Computed values

According to r²SCAN, La2LuAlO6 in #12 (+0.8% uniaxial strain parallel to [001]) has a mean electron effective mass of 1.09 m_e. According to PBEsol, CaPbZr2O6 in #123 (remark: doubtful) has a mean electron effective mass of 0.69 m_e. At the PBE level, MgSbF5 in #14 (biaxially strained by +1.6% in the (010) plane) shows a mean electron effective mass of 0.91 m_e. According to WC, ordered MoSe1.5Te0.5 in #164 (remark: doubtful: the gap is so narrow that the bands may be inverted) has a mean electron effective mass of 0.56 m_e. At the mBJ level, BaCaHf2O6 in #123 (cell parameters taken from BaSrHf2O6) shows a mean electron effective mass of 0.60 m_e. According to PBEsol, Si2GeO6 in #21 has a mean electron effective mass of 0.54 m_e. At the mBJ level, Ga4Cl7 in #166 shows a mean electron effective mass of 1.05 m_e. According to PBEsol, cubic perovskite cesium lead bromide (+0.8% uniaxial strain parallel to [111]) has a mean electron effective mass of 0.19 m_e. At the r²SCAN+rVV10 level, ScGa3O6 in #164 shows a mean electron effective mass of 0.32 m_e. At the r²SCAN level, moganite (silica) (-1% uniaxial strain parallel to [001]) shows a mean electron effective mass of 0.49 m_e. As measured, SiO2 (amorphous) has an electron mass of 0.5 m_e (film, tunnelling effective mass, thermally grown thin oxide, Fowler-Nordheim tunnelling). At the optB88-vdW level, WMo3S8 in P-6m2 (-1% biaxial strain in the (0001) plane) shows a mean electron effective mass of 0.56 m_e. At the PBEsol level, ordered CuBr0.5I0.5 in #160 shows a mean electron effective mass of 0.14 m_e. At the PBEsol level, HfSnTe4 in #82 (biaxially strained by +1.2% in the (001) plane) (remark: doubtful: the gap is so narrow that the bands may be inverted) shows a mean electron effective mass of 0.65 m_e. At the r²SCAN level, a sheet of SnZnTe2 shows a mean electron effective mass of 0.32 m_e. At the optB86b-vdW level, AlB3P4 in #38 shows a mean electron effective mass of 0.31 m_e. At the GLLB-SC level, zinc telluride (ZnTe) in #186 shows a mean electron effective mass of 0.11 m_e. Experimentally, ZnTe (F-43m) has an electron mass of 0.13 m_e. At the LDA level, ordered Ga0.75Al0.25N in #6 (+1.5% [010]/[001] shear strain) shows a mean electron effective mass of 0.21 m_e. According to PBE, SnGeTi2O8 in #47 (+0.8% uniaxial strain parallel to [001]) has a mean electron effective mass of 0.47 m_e. According to PBE, Y4AlGaN6 in #8 (cell parameters taken from In4AlGaN6) has a mean electron effective mass of 0.32 m_e. According to PBE, gallium nitride (GaN) (biaxially strained by -1% in the (0001) plane) has a mean electron effective mass of 0.16 m_e. In experiments on unstrained GaN (wurtzite, P63mc), the electron mass is 0.2 m_e. At the GLLB-SC level, HfSiC2 in #160 (remark: doubtful) shows a mean electron effective mass of 0.55 m_e. According to PBE+D3(BJ), ordered In0.5Ga0.5S in #187 (+2% biaxial strain in (0001), no Poisson relaxation) has a mean electron effective mass of 0.15 m_e. At the r²SCAN level, H2CdGeO4 in #6 (biaxially strained by -2% in the (001) plane) shows a mean electron effective mass of 0.28 m_e. According to PBE+D3(BJ), ordered W0.75Mo0.25S2 in #187 (+0.75% [1-100]/[0001] shear strain) (remark: doubtful) has a mean electron effective mass of 0.57 m_e.